Calculated properties

Within LDA, CdSiN2 [P-6m2] is found to have an average DOS within approximately ±0.2 eV of the Fermi level of 0.471 states/eV per atom and a Fermi velocity averaged over the Fermi surface of 3.806 10⁵ m/s.

ZrSn3Se8 [P-3m1] was studied in TASK, where its calculated min. direct gap equals 0.625 eV.

α-quartz SiO2 was studied in PBEsol, where its elastic constant C33 equals 95.56 GPa, its elastic constant C44 equals 52.99 GPa, its aggregate compressional wave velocity VP equals 5.722 km s⁻¹, its transverse acoustic velocity vT in polycrystalline form equals 3.860 km s⁻¹ and its Debye temperature derived from elastic moduli equals 535.4 K. As measured, SiO2 (P3221) has a C33 of 107.2 GPa (alpha quartz, single crystal), a C44 of 58.2 GPa (experiment quoted from Kushibiki et al.), a longitudinal speed of sound of 5970 m/s (quartz, mean over crystal orientations), a transverse speed of sound of 4.05 km/s (from the elastic constants, on a single crystal) and a Debye temperature of 572 K (α, calorimetric, from low-temperature specific heat).

Within SCAN, ZrHg3 [Pm-3m] is found to have a cell volume per atom of 21.1 Å³ per atom. In the lab, it shows a volume of 20.79 Å³/atom (diffraction).

Ga5AlN6 [R3] ((0001)-plane biaxial strain: -2.4%, cell clamped out of plane) was studied in r2SCAN (remark: doubtful: two programs disagree under PBEsol), where its E_strained − E_unstrained equals 21.92 meV/atom.

Within PBEsol, Ge9C [Cm] ((010) biaxial strain, ε = +3%) is found to have a cell volume per atom of 21.3 Å³ per atom.

FeSe [P6_3/mmc] (+1.5% axial strain along [1-100] at fixed cross-section) was studied in PBEsol, where its average DOS within approximately ±0.2 eV of the Fermi level equals 1.068 states/eV per atom, its Fermi velocity averaged over the Fermi surface equals 2.716 10⁵ m/s, its spin polarization near the Fermi level equals -37.21 %, its maximum atom-resolved spin moment equals 1.833 Bohr magnetons, its E_strained − E_unstrained equals 1.685 meV/atom and its σ_uniaxial (tensile > 0) equals 2.157 GPa.

CoNi4Si10 [R-3m] was studied in LAK, where its average DOS within approximately ±0.4 eV of the Fermi level equals 0.188 states/eV per atom.

Zr3W3Sb2 [R32] was studied in LDA, where its average DOS within approximately ±0.2 eV of the Fermi level equals 0.476 states/eV per atom.

Within LDA, ZrRuN2 [P-3m1] is found to have an average DOS within approximately ±0.2 eV of the Fermi level of 0.723 states/eV per atom and a Fermi velocity averaged over the Fermi surface of 2.242 10⁵ m/s.

Within PBEsol, La2MnAlO6 [P4/mmm] is found to have a cell volume per atom of 11.0 Å³ per atom.

BiSbSe3 [Cm] was studied in PET-OMat-S+D3(BJ) (machine-learned potential), where its B0 equals 37 GPa.

Ga4TeSeS2 [P3m1] was studied in r2SCAN+D3(BJ), where its electron effective mass m* equals 0.17 m0.

SnGe3 [P-6m2] was studied in PBE, where its cell volume per atom equals 27.0 Å³ per atom.

SnCSi2O8 [C2] (at 4 GPa) was studied in PBE0@PBE, where its calculated min. direct gap equals 5.574 eV.

A freestanding sheet of VWS2Se2 was studied in PBEsol (remark: doubtful), where its E_vac − EF equals 5.77 eV.